Computed values

hexagonal niobium diboride was studied in r2SCAN+D4, where its mean atomic volume equals 9 Å³ per atom. Measurements on Bi2O3 (P21/c) find a volume of 16.51 Å³/atom (diffraction). Within rVV10, alpha-bismuth sesquioxide is found to have a mean atomic volume of 17 Å³ per atom. Experimentally, TiPd (Pm-3m) has a volume of 16.08 Å³/atom (diffraction). B19 TiPd (Pmma) was studied in MS2, where its mean atomic volume equals 15 Å³ per atom. Experiment gives BaO2 (I4/mmm) a volume of 16.33 Å³/atom (diffraction). Within r2SCAN0, CaC2-type barium dioxide is found to have a mean atomic volume of 16 Å³ per atom. Experimentally, PbCuAsS3 (Pmn21) has a volume of 22.49 Å³/atom (diffraction). PbCuAsS3 (Pmn21) was studied in B3LYP, where its mean atomic volume equals 26 Å³ per atom. C15 Laves phase CeIr2 was studied in vdW-DF2, where its mean atomic volume equals 20 Å³ per atom. When VPt3 (I4/mmm) is measured, the volume is 14.58 Å³/atom (diffraction). D022 VPt3 (I4/mmm) was studied in revTPSS, where its mean atomic volume equals 14 Å³ per atom. Experiment gives RuP2 (Pnnm) a volume of 14.42 Å³/atom (diffraction). Within RPBE, marcasite ruthenium diphosphide is found to have a mean atomic volume of 15 Å³ per atom. In the lab, YbVO4 (I41/amd) shows a volume of 12.87 Å³/atom (diffraction). YbVO4 (I41/amd) was studied in PBEsol, where its mean atomic volume equals 13 Å³ per atom. Experimentally, CsGeI3 (R3m) has a volume of 42.79 Å³/atom (293 K, diffraction). Within r2SCAN0, cesium triiodogermanate (R3m, No. 160) is found to have a mean atomic volume of 45 Å³ per atom. Within r2SCAN, gamma-disilver tungstate (Fd-3m, No. 227) is found to have a mean atomic volume of 15 Å³ per atom. Experiment gives Eu3In2P4 (Pnnm) a volume of 25.59 Å³/atom (90 K, diffraction). Eu3In2P4 (Pnnm, No. 58) was studied in B3LYP, where its mean atomic volume equals 28 Å³ per atom. In the lab, K2Si4O9 (P63/m) shows a volume of 12.00 Å³/atom (diffraction). Within r2SCANh, Si-wadeite (potassium tetrasilicate) is found to have a mean atomic volume of 12 Å³ per atom. In the lab, Gd3Ga5O12 (Ia-3d) shows a volume of 11.87 Å³/atom (diffraction). GGG (GGG) was studied in BLYP, where its mean atomic volume equals 13 Å³ per atom. In experiments on CsPbCl3 (Pm-3m), the volume is 35.22 Å³/atom (diffraction). Within vdW-DF-cx, cubic caesium lead chloride is found to have a mean atomic volume of 36 Å³ per atom. As measured, HoMnO3 (P63cm) has a volume of 12.43 Å³/atom (diffraction). Within PBE+D3, h-holmium manganite is found to have a mean atomic volume of 12 Å³ per atom. When BaClF (P4/nmm) is measured, the volume is 23.56 Å³/atom (diffraction). Within r2SCAN, matlockite-type barium chlorofluoride (P4/nmm, No. 129) is found to have a mean atomic volume of 23 Å³ per atom. When PbS (Fm-3m) is measured, the volume is 26.06 Å³/atom (250 K, diffraction). galena (PbS) (Fm-3m) was studied in PBE, where its mean atomic volume equals 27 Å³ per atom. Experiment gives PbBi2S4 (Pnma) a volume of 25.19 Å³/atom (diffraction). PbBi2S4 (Pnma) was studied in optB88-vdW, where its mean atomic volume equals 26 Å³ per atom. In experiments on Zn2MoO4(TeO3) (P21), the volume is 14.14 Å³/atom (293 K, diffraction). Within vdW-DF-cx, Zn2MoO4(TeO3) (P2_1, No. 4) is found to have a mean atomic volume of 14 Å³ per atom. In the lab, Ti4Ni2O (Fd-3m) shows a volume of 12.98 Å³/atom (diffraction). Within HSE06, eta-carbide-type Ti4Ni2O is found to have a mean atomic volume of 13 Å³ per atom. Experiment gives Zr3Al (Pm-3m) a volume of 21.18 Å³/atom (diffraction). Within MS2, L12 Zr3Al is found to have a mean atomic volume of 21 Å³ per atom. zinc-blende GaSb (F-43m) was studied in r2SCAN, where its mean atomic volume equals 29 Å³ per atom. Experiment gives Eu3S4 (I-43d) a volume of 22.14 Å³/atom (diffraction). Eu3S4 (I-43d) was studied in rev-vdW-DF2, where its mean atomic volume equals 22 Å³ per atom. In the lab, NiS (P63/mmc) shows a volume of 13.71 Å³/atom (300 K, diffraction). α-nickel sulphide (P6_3/mmc, No. 194) was studied in HSE06, where its mean atomic volume equals 15 Å³ per atom. Experimentally, TbB4 (P4/mbm) has a volume of 10.25 Å³/atom (diffraction). terbium tetraboride (P4/mbm, No. 127) was studied in r2SCAN+D4, where its mean atomic volume equals 10 Å³ per atom. Experimentally, CaZrO3 (Pnma) has a volume of 12.87 Å³/atom (diffraction). Within rVV10, orthorhombic perovskite calcium zirconium trioxide is found to have a mean atomic volume of 13 Å³ per atom. As measured, Na2ZnGe2S6 (Cc) has a volume of 22.68 Å³/atom (293 K, diffraction). Na2ZnGe2S6 (Cc) was studied in HSEsol, where its mean atomic volume equals 23 Å³ per atom. As measured, ZnAs (Pbca) has a volume of 19.49 Å³/atom (300 K, diffraction). Within rVV10, ZnAs (Pbca) is found to have a mean atomic volume of 21 Å³ per atom. When UO2 (Fm-3m) is measured, the volume is 13.63 Å³/atom (diffraction). UO2 (Fm-3m) was studied in PBEsol, where its mean atomic volume equals 13 Å³ per atom. When TiB2 (P6/mmm) is measured, the volume is 8.59 Å³/atom (diffraction). Within revTPSS, AlB2-type TiB2 (P6/mmm) is found to have a mean atomic volume of 8 Å³ per atom. Experimentally, La2O3 (Ia-3) has a volume of 18.62 Å³/atom (diffraction). Within r2SCAN+D4, hexagonal lanthanum sesquioxide is found to have a mean atomic volume of 16 Å³ per atom.